Calculated properties

According to PBE, Al₃Ir (No. 194) has a volume of 15.6 A^3/atom. Experiment gives CsCl (Pm-3m) a highest zone-centre phonon of 101 cm⁻¹ (film, far-infrared transmission). According to rSCAN, rock-salt caesium chloride (No. 225) (remark: without LO-TO splitting) has a highest phonon wavenumber at q = 0 (without LO–TO splitting) of 101 cm-1. At the PBEsol level, AlGa₂ScIn₂N₆ (No. 8) (+1% strain along [001], no Poisson relaxation) shows a me* of 0.19 mₑ. Experimentally, unstrained Hg3Pd7Ba2O14 (C2/m) has a volume of 13.79 Å³/atom (diffraction). According to PBE, Hg₃Pd₇Ba₂O₁₄ (No. 12) (+2.4% uniaxial deformation along [001]) has a volume of 14.6 A^3/atom.